Computed values

Al4TeSeP2 (Fmm2) (at 3 GPa) was studied in LDA, where its mean atomic volume equals 19 Å3/atom.
Within SevenNet-0 (machine-learned potential), WMoO6 (P21) (-2% biaxial strain in the (001) plane) is found to have a strain energy of 3.994 meV per atom and a half-trace of the in-plane stress tensor (compression negative) of -2.326 GPa.
beta-Fe2PO5 was studied in GGA-PBEsol, where its mean atomic volume equals 11 Å3/atom. As measured, it has a volume of 11.08 Å³/atom (293 K, diffraction).
Within PBE+D3(BJ), rhombohedral molybdenum disulfide (+3.6% [11-20] uniaxial strain, lateral dimensions fixed) is found to have a lowest optical phonon frequency at Γ (imaginary shown as negative) of 277.9 cm⁻¹.
Li2In3Sn2Pb (Pmmm, No. 47) was studied in GGA-PBE, where its mean atomic volume equals 25 Å3/atom.
alpha′-CoFe was studied in GGA-PBE, where its mean atomic volume equals 11 Å3/atom. In experiments on it, the volume is 11.66 Å³/atom (diffraction).
SnSi11 (C222, No. 21) (-0.8% equibiaxial strain in (001)) was studied in GFN1-xTB (tight binding), where its mean atomic volume equals 17 Å3/atom.
PdAu4Cu3Sn4 (C2/m, No. 12) (-2.4% uniaxial deformation along [001]) was studied in r²SCAN (remark: doubtful), where its strain energy equals 3.415 meV per atom.
Within GGA-PBE, HfZr2O6 (I4/mmm, No. 139) (under an applied pressure of 3 GPa) is found to have a conduction-band effective mass of 0.80 m0.
VTi3Si4 (Pm, No. 6) (at the lattice parameters of HfTi3Si4) was studied in GGA-PBE, where its density of states within about 0.2 eV of the Fermi energy equals 0.595 states/eV per atom.
Al4P3As (R3m, No. 160) was studied in PET-MAD-S 1.6 (machine-learned potential) (remark: without LO-TO splitting), where its highest Γ-point phonon frequency equals 467 cm⁻¹.
Within GGA-PBEsol, Al3As2Sb (P3m1, No. 156) is found to have a transverse sound velocity v_t of the polycrystalline aggregate of 2.987 km/s and a Debye temperature (elastic) of 338.8 K.
In2GaPSb2 (I-4m2) (+2% uniaxial strain along [001], other dimensions held) was studied in PET-OMAD-S (machine-learned potential), where its strain energy equals 2.567 meV per atom and its stress along the uniaxial loading direction (positive for tension) equals 1.395 GPa.
Within CHGNet 0.3.0+D3(BJ) (machine-learned potential), Ga2ScN3 (P63mc, No. 186) (+1.6% uniaxial deformation along [11-20]) is found to have a strain energy of 1.109 meV per atom and a stress along the uniaxial loading direction (positive for tension) of 1.777 GPa.
Within HSE06@PBE, vacancy-ordered double perovskite Rb2PtBr6 (Fm-3m) (on the lattice of K2PtBr6) is found to have a calculated direct band gap of 2.191 eV.
Fe2CoPd (P4/mmm, No. 123) (-4.5% equibiaxial strain in (001)) was studied in GGA-PBE (remark: without LO-TO splitting), where its highest Γ-point phonon frequency equals 223 cm⁻¹.